Computed values

- Mg2SeS [I-42d]: r2SCAN meta-GGA phonon cutoff frequency 399 1/cm, frequency of the uppermost LO branch as q → 0 399 1/cm, average phonon frequency 220 1/cm, Θ$_D$ from the first moment of the phonon DOS 422 K, largest gap in the vibrational density of states (VDOS) 34 1/cm, vibrational zero-point energy 40.9 meV per atom
- Mg3Hf2ZrN6 [C2/m]: r2SCAN meta-GGA phonon cutoff frequency 680 1/cm, frequency of the uppermost LO branch as q → 0 676 1/cm, average phonon frequency 365 1/cm, Θ$_D$ from the first moment of the phonon DOS 701 K, largest gap in the vibrational density of states (VDOS) 0 1/cm, vibrational zero-point energy 68.0 meV per atom
- Hf$_3$GaC$_2$ [P6$_3$/mmc]: r2SCAN meta-GGA phonon cutoff frequency 663 1/cm, average phonon frequency 291 1/cm, Θ$_D$ from the first moment of the phonon DOS 558 K, largest gap in the vibrational density of states (VDOS) 248 1/cm, vibrational zero-point energy 54.1 meV per atom, isochoric specific heat capacity (298 K) 0.194 J/g·K
- K4Al3Si3O12Cl [P-43n]: r2SCAN meta-GGA phonon cutoff frequency 1114 1/cm, average phonon frequency 433 1/cm, Θ$_D$ from the first moment of the phonon DOS 830 K, largest gap in the vibrational density of states (VDOS) 248 1/cm, vibrational zero-point energy 80.5 meV per atom, isochoric specific heat capacity (298 K) 0.731 J/g·K
- Ba$_2$SrCaSb$_2$O [Immm]: r2SCAN+rVV10 phonon cutoff frequency 396 1/cm, frequency of the uppermost LO branch as q → 0 345 1/cm, average phonon frequency 130 1/cm, Θ$_D$ from the first moment of the phonon DOS 249 K, largest gap in the vibrational density of states (VDOS) 0 1/cm, vibrational zero-point energy 24.1 meV per atom
- Li$_{14}$P$_2$O$_3$N$_6$ [P$\bar{3}$]: r2SCAN meta-GGA phonon cutoff frequency 1063 1/cm, frequency of the uppermost LO branch as q → 0 1063 1/cm, average phonon frequency 478 1/cm, Θ$_D$ from the first moment of the phonon DOS 918 K, largest gap in the vibrational density of states (VDOS) 146 1/cm, vibrational zero-point energy 89.0 meV per atom
- K2PtF6 [P-3m1]: r2SCAN meta-GGA phonon cutoff frequency 615 1/cm, frequency of the uppermost LO branch as q → 0 614 1/cm, average phonon frequency 252 1/cm, Θ$_D$ from the first moment of the phonon DOS 484 K, largest gap in the vibrational density of states (VDOS) 252 1/cm, vibrational zero-point energy 46.9 meV per atom
- Cu$_3$VSe$_2$S$_2$ [Cmm2]: r2SCAN meta-GGA phonon cutoff frequency 451 1/cm, frequency of the uppermost LO branch as q → 0 448 1/cm, average phonon frequency 205 1/cm, Θ$_D$ from the first moment of the phonon DOS 394 K, largest gap in the vibrational density of states (VDOS) 70 1/cm, vibrational zero-point energy 38.2 meV per atom
- InAl$_2$N$_3$ [Cc]: r2SCAN meta-GGA phonon cutoff frequency 834 1/cm, frequency of the uppermost LO branch as q → 0 834 1/cm, average phonon frequency 462 1/cm, Θ$_D$ from the first moment of the phonon DOS 886 K, largest gap in the vibrational density of states (VDOS) 26 1/cm, vibrational zero-point energy 85.9 meV per atom
- BiGa2AlSe6 [C2/c]: r2SCAN+rVV10 phonon cutoff frequency 402 1/cm, frequency of the uppermost LO branch as q → 0 402 1/cm, average phonon frequency 156 1/cm, Θ$_D$ from the first moment of the phonon DOS 300 K, largest gap in the vibrational density of states (VDOS) 56 1/cm, vibrational zero-point energy 29.0 meV per atom
- Ca3Ga5 [Cmcm]: r2SCAN meta-GGA phonon cutoff frequency 222 1/cm, average phonon frequency 145 1/cm, Θ$_D$ from the first moment of the phonon DOS 279 K, largest gap in the vibrational density of states (VDOS) 0 1/cm, vibrational zero-point energy 27.0 meV per atom, isochoric specific heat capacity (298 K) 0.407 J/g·K
- α-NaAlO2 [R-3m]: r2SCAN meta-GGA phonon cutoff frequency 825 1/cm, frequency of the uppermost LO branch as q → 0 824 1/cm, average phonon frequency 415 1/cm, Θ$_D$ from the first moment of the phonon DOS 796 K, largest gap in the vibrational density of states (VDOS) 0 1/cm, vibrational zero-point energy 77.2 meV per atom
- AgCoF5 [C2/c]: r2SCAN+U phonon cutoff frequency 640 1/cm, frequency of the uppermost LO branch as q → 0 640 1/cm, average phonon frequency 261 1/cm, Θ$_D$ from the first moment of the phonon DOS 500 K, largest gap in the vibrational density of states (VDOS) 0 1/cm, vibrational zero-point energy 48.5 meV per atom
- Ca$_2$ZnN$_2$ [I4/mmm]: r2SCAN meta-GGA phonon cutoff frequency 793 1/cm, frequency of the uppermost LO branch as q → 0 793 1/cm, average phonon frequency 293 1/cm, Θ$_D$ from the first moment of the phonon DOS 563 K, largest gap in the vibrational density of states (VDOS) 178 1/cm, vibrational zero-point energy 54.6 meV per atom
- Hg$_2$CdTe$_2$Se [Cmc2$_1$]: r2SCAN+rVV10 (remark: may be too low, without LO-TO splitting) phonon cutoff frequency 186 1/cm
- BaWO$_4$-II: r2SCAN meta-GGA phonon cutoff frequency 927 1/cm, average phonon frequency 349 1/cm, Θ$_D$ from the first moment of the phonon DOS 669 K, largest gap in the vibrational density of states (VDOS) 45 1/cm, vibrational zero-point energy 64.9 meV per atom, isochoric specific heat capacity (298 K) 0.298 J/g·K
- AgInW$_2$O$_8$ [C2/c]: r2SCAN meta-GGA phonon cutoff frequency 909 1/cm, frequency of the uppermost LO branch as q → 0 904 1/cm, average phonon frequency 364 1/cm, Θ$_D$ from the first moment of the phonon DOS 697 K, largest gap in the vibrational density of states (VDOS) 27 1/cm, vibrational zero-point energy 67.6 meV per atom
- ordered Hg$_{0.2}$Cd$_{0.8}$Te [R3m]: r2SCAN+rVV10 phonon cutoff frequency 164 1/cm, frequency of the uppermost LO branch as q → 0 164 1/cm, average phonon frequency 97 1/cm, Θ$_D$ from the first moment of the phonon DOS 187 K, largest gap in the vibrational density of states (VDOS) 0 1/cm, vibrational zero-point energy 18.1 meV per atom
- CdZnS2 [P-4m2]: r2SCAN meta-GGA phonon cutoff frequency 320 1/cm, frequency of the uppermost LO branch as q → 0 320 1/cm, average phonon frequency 192 1/cm, Θ$_D$ from the first moment of the phonon DOS 368 K, largest gap in the vibrational density of states (VDOS) 63 1/cm, vibrational zero-point energy 35.6 meV per atom
- BaMn$_2$As$_2$ [I4/mmm]: r2SCAN meta-GGA phonon cutoff frequency 248 1/cm, frequency of the uppermost LO branch as q → 0 246 1/cm, average phonon frequency 143 1/cm, Θ$_D$ from the first moment of the phonon DOS 274 K, largest gap in the vibrational density of states (VDOS) 0 1/cm, vibrational zero-point energy 26.6 meV per atom; vs measured: Debye temperature = 246 K (tetragonal ThCr2Si2-type, calorimetric, low-temperature heat capacity)
- BaCa$_2$PdO$_5$ [Immm]: r2SCAN meta-GGA (remark: has imaginary modes; may be too low, without LO-TO splitting) phonon cutoff frequency 834 1/cm
- LaAuGe [P63mc]: r2SCAN meta-GGA phonon cutoff frequency 212 1/cm, average phonon frequency 108 1/cm, Θ$_D$ from the first moment of the phonon DOS 207 K, largest gap in the vibrational density of states (VDOS) 35 1/cm, vibrational zero-point energy 20.1 meV per atom, isochoric specific heat capacity (298 K) 0.178 J/g·K
- Sr2BiAlSe5 [Cmc21]: r2SCAN+rVV10 phonon cutoff frequency 411 1/cm, frequency of the uppermost LO branch as q → 0 411 1/cm, average phonon frequency 137 1/cm, Θ$_D$ from the first moment of the phonon DOS 264 K, largest gap in the vibrational density of states (VDOS) 87 1/cm, vibrational zero-point energy 25.6 meV per atom
- Sr$_2$CuTe$_2$F$_2$ [P$\bar{4}$m2]: r2SCAN meta-GGA phonon cutoff frequency 312 1/cm, average phonon frequency 151 1/cm, Θ$_D$ from the first moment of the phonon DOS 290 K, largest gap in the vibrational density of states (VDOS) 23 1/cm, vibrational zero-point energy 28.1 meV per atom, isochoric specific heat capacity (298 K) 0.311 J/g·K
- perovskite SrCeO$_3$: r2SCAN meta-GGA phonon cutoff frequency 657 1/cm, average phonon frequency 247 1/cm, Θ$_D$ from the first moment of the phonon DOS 475 K, largest gap in the vibrational density of states (VDOS) 169 1/cm, vibrational zero-point energy 46.0 meV per atom, isochoric specific heat capacity (298 K) 0.393 J/g·K
- β-AlH$_3$: r2SCAN meta-GGA phonon cutoff frequency 2024 1/cm, average phonon frequency 934 1/cm, Θ$_D$ from the first moment of the phonon DOS 1791 K, largest gap in the vibrational density of states (VDOS) 414 1/cm, vibrational zero-point energy 173.6 meV per atom, isochoric specific heat capacity (298 K) 1.27 J/g·K
- MgNi$_3$C [Pm$\bar{3}$m]: r2SCAN meta-GGA phonon cutoff frequency 685 1/cm, average phonon frequency 265 1/cm, Θ$_D$ from the first moment of the phonon DOS 508 K, largest gap in the vibrational density of states (VDOS) 198 1/cm, vibrational zero-point energy 49.2 meV per atom, isochoric specific heat capacity (298 K) 0.496 J/g·K; vs measured: Debye temperature = 284 K (calorimetric, T³ term of the low-temperature heat capacity)
- Mn$_4$P$_6$ON$_{12}$ [I$\bar{4}$3m]: r2SCAN meta-GGA phonon cutoff frequency 1152 1/cm, frequency of the uppermost LO branch as q → 0 1146 1/cm, average phonon frequency 548 1/cm, Θ$_D$ from the first moment of the phonon DOS 1052 K, largest gap in the vibrational density of states (VDOS) 36 1/cm, vibrational zero-point energy 102.0 meV per atom
- PtSO4 [P42/m]: r2SCAN meta-GGA phonon cutoff frequency 1165 1/cm, average phonon frequency 506 1/cm, Θ$_D$ from the first moment of the phonon DOS 971 K, largest gap in the vibrational density of states (VDOS) 260 1/cm, vibrational zero-point energy 94.1 meV per atom, isochoric specific heat capacity (298 K) 0.325 J/g·K
- Li$_6$O(PO$_4$)Br [F$\bar{4}$3m]: r2SCAN meta-GGA phonon cutoff frequency 1087 1/cm, frequency of the uppermost LO branch as q → 0 1084 1/cm, average phonon frequency 420 1/cm, Θ$_D$ from the first moment of the phonon DOS 806 K, largest gap in the vibrational density of states (VDOS) 276 1/cm, vibrational zero-point energy 78.1 meV per atom
- Ca2SiO4 [P21/c]: r2SCAN meta-GGA phonon cutoff frequency 1033 1/cm, frequency of the uppermost LO branch as q → 0 1033 1/cm, average phonon frequency 411 1/cm, Θ$_D$ from the first moment of the phonon DOS 788 K, largest gap in the vibrational density of states (VDOS) 269 1/cm, vibrational zero-point energy 76.4 meV per atom
- AgMg$_2$WO$_6$ [P1]: r2SCAN meta-GGA (remark: may be too low, without LO-TO splitting) phonon cutoff frequency 807 1/cm